## yttrium disulfide (YS2) (P2_1/c)
TM results
remark: doubtful: it includes the strain energy of another functional's geometry
enthalpy of formation: -1.9 eV atom⁻¹

## barium tetrafluorobromate (BaBr2F8) (I-4), O on the F site (O(F)) (site 2 of 4), 1 in 32
MS1 results
total spin moment m_s of the cell: 1 μ_B
maximum local spin moment: 0.497 μ_B

## ordered HfTe0.5Se3.5 (Pm)
DFT (LDA) results
remark: doubtful: it includes the strain energy of another functional's geometry
enthalpy of formation: -0.7 eV atom⁻¹

## BaCaLaNbO6 (Cm)
DFT-HSE06 results
calculated energy band gap: 5.0 eV

## MgB2C2 (Pnnm)
DFT-HSE06 results
calculated max. energy gap near E_F: 2.251 eV
calculated gap between the highest occupied and lowest unoccupied levels: 2.251 eV

## molybdenum tribromide (MoBr3) (Pmmn), neutral Mo vacancy defect (Vac(Mo)), 32-atom cell, Br-rich
r2SCAN+rVV10 results
remark: doubtful: it includes the strain energy of another functional's geometry
energy of formation: -1.3 eV

## NbMoWCrN2 (P4mm)
DFT-r2SCAN results
volume: 12 Å^3/atom

## La2W2O9 (P-1), Pb substituting for La (site 2 of 2), 1 in 4
rev-vdW-DF2 results
remark: doubtful: it includes the strain energy of another functional's geometry
substitution energy: 7.9 eV

## Mg2RuGa (P6_3/mmc), Ag on the Ru site (Ag(Ru)), 1 in 8
DFT-HSE06 results
near-Fermi-level density of states (DOS, window half-width ≈ 0.4 eV): 0.451 states/eV per atom

## tin(IV) selenide (SnSe2), 2D sheet
HSE06@PBE results
calculated energy band gap: 1.5 eV

## chalcopyrite CuAlS2 (I-42d), W substituting for Al, 1 in 8
DFT-HSE06 results
remark: doubtful
calculated max. energy gap near E_F: 1.116 eV
observed: undoped CuAlS2 (I-42d): band gap = 3.49 eV (300 K, optical)

## NaFeH3(11-20) surface (P6_3/mmc), 10.0 Å film
PET-OMat-S (machine-learned potential) results
specific surface energy: 0.3 J/m^2